Simulation summary

With PET-MAD-S 1.6 (machine-learned potential), we obtain for monoclinic PtV₂Te₆ (No. 12) (remark: doubtful: it includes the strain energy of another functional's geometry) a formation energy from the elements of -0.40 eV/atom. Calculations on IrCo2Cu2Al (Imm2) (at 3 GPa) with HSE06 (remark: doubtful) yield an average volume per atom of 12.8 Å³ per atom. With HSE06, we obtain for β-chromium(II) diphosphate a maximum atom-resolved spin moment of 3.721 Bohr magnetons. Calculations on tetragonal CrMnPt₆ (No. 123) with PET-OMat-S (machine-learned potential) yield an average volume per atom of 15.0 Å³ per atom. Calculations on rhombohedral Sr₃Bi₂O₈ (No. 166) with PBEsol (remark: doubtful) yield a direction-averaged optical dielectric constant of 4.673 and a direction-averaged n(0) of 2.162. Calculations on cubic Cu₇Pb (No. 225) with PBEsol yield a formation energy from the elements of 0.19 eV/atom. With r²SCAN, we obtain for orthorhombic Y₃SiN (No. 63) (+1% (001) biaxial strain) a density of states within about 0.2 eV of the Fermi energy of 0.808 states/eV per atom, a strain energy per atom of 2.144 meV per atom and a direction-averaged in-plane stress σ_ip (positive for tension) of 1.647 GPa. With PET-OMat-S (machine-learned potential), we obtain for cubic Ta₇Ir (No. 229) a formation energy from the elements of -0.22 eV/atom. Calculations on trigonal MgCdSe₂ (No. 156) with PBEsol+D3 yield a formation energy from the elements of -0.86 eV/atom. Calculations on InAl3AsSb3 (Pmm2) (on the lattice of InAl3PSb3) with HSE06 yield a computed band gap of 1.25 eV. Calculations on Y3Te2S2 (C2/m) with PET-MAD-S 1.6 (machine-learned potential) yield a B_0 of 45 GPa. Calculations on Ba2Mn3O5 (Immm) with SevenNet-0 (machine-learned potential) (remark: without LO-TO splitting) yield a top zone-centre optical mode of 446 cm^-1. Calculations on monoclinic MgPb₃Hg₂Te₆ (No. 5) with HSE06 yield a mean distance d_avg of the 4 nearest atoms from the Pb site of 3.138 Å. Calculations on WTaMoNi5 (Cm) with r²SCAN yield an average volume per atom of 12.6 Å³ per atom. With LC-ωPBE, we obtain for hexagonal gallium(III) oxide (Ga₂O₃) (No. 194) a stiffness matrix element C33 of 378.6 GPa, a stiffness matrix element C44 of 107.7 GPa, a polycrystalline Poisson's ratio ν (Hill average) of 0.332, a longitudinal wave velocity of the polycrystalline aggregate of 7.598 km s⁻¹, an aggregate shear-wave velocity V_S of 3.812 km s⁻¹ and a θ_D from elastic constants of 590.4 K. Experimentally, Ga2O3 (C2/m) has a Poisson's ratio of 0.31 (single crystal, resonant ultrasound spectroscopy) and a Debye temperature of 738 K. With HISS, we obtain for monoclinic PdPtB (No. 8) a density of states within about 0.4 eV of the Fermi energy of 0.190 states/eV per atom. With PBEsol, we obtain for orthorhombic Al₅P₂Bi₃ (No. 44) a formation energy from the elements of -0.10 eV/atom. With r²SCAN+D3(BJ), we obtain for triclinic C₄H₁₀O (No. 1) (3 GPa) (remark: without LO-TO splitting) a top zone-centre optical mode of 3345 cm^-1. With EV93, we obtain for tetragonal yttrium oxytelluride (Y₂O₂Te) (No. 139) (+1% (110) biaxial strain) (remark: doubtful) an electron effective mass of 1.66 m₀. Calculations on monoclinic Rh₆SnPb (No. 12) (C2/m-type ordering) with HSE06 (remark: doubtful: it includes the strain energy of another functional's geometry) yield a formation energy from the elements of -0.26 eV/atom. With HSE06, we obtain for KTlI2 (R-3m) a formation energy from the elements of -1.24 eV/atom. With r²SCAN, we obtain for tetragonal Ti₃Co₅Al₂ (No. 123) (remark: doubtful: it includes the strain energy of another functional's geometry) a formation energy from the elements of -0.49 eV/atom. With PBEsol, we obtain for orthorhombic UPb₂ (No. 65) a computed band gap of 0.00 eV. Calculations on trigonal Al₂BN₂P (No. 156) with r²SCAN-L yield an average volume per atom of 11.2 Å³ per atom. Calculations on C4H6N4O3S2 (P-1) (-1% biaxial strain in the (100) plane) with r²SCAN+D3(BJ) yield a cell parameter a of 5.297 Å, a length of lattice vector b of 8.727 Å, a cell length c of 9.141 Å, a D_calc of 1.870 g/cm^3, a mean nearest-neighbour distance of 1.223 Å and a d_min(H–first shell) of 1.021 Å. In the lab, C4H6N4O3S2 (P-1) shows a = 5.318, b = 9.065, c = 9.43 Å (single crystal, single-crystal X-ray diffraction, on the paper's own axes). With r²SCAN, we obtain for rhombohedral SnZnGe₂O₆ (No. 146) (R3 chemical order, 29% hetero-pairs) a harmonic average of the effective mass of holes over crystal directions of 1.691 m₀. With LDA, we obtain for hexagonal Mo₃WSe₈ (No. 187) (remark: doubtful: it includes the strain energy of another functional's geometry) a formation energy from the elements of -0.69 eV/atom. Calculations on cubic Cs₂KVBr₆ (No. 225) (without spin polarization) with LDA (remark: doubtful: the average over energy may be far from the value at the Fermi level itself, and can even change the other way) yield a density of states within about 0.4 eV of the Fermi energy of 0.824 states/eV per atom. Calculations on GaBN2 (P-4m2) with HSE06 yield an electron effective mass of 0.44 m₀. With r²SCAN, we obtain for Au9In4 (P-43m) an average volume per atom of 18.9 Å³ per atom. Measurements on it find a volume of 18.34 Å³/atom (diffraction). Calculations on tetragonal NaNiTl₂F₆ (No. 139) with SOGGA yield a magnetic moment of 0.10 μB/atom. With rVV10, we obtain for Pt3Ni4Cu (I4/mmm) a formation energy from the elements of -0.05 eV/atom.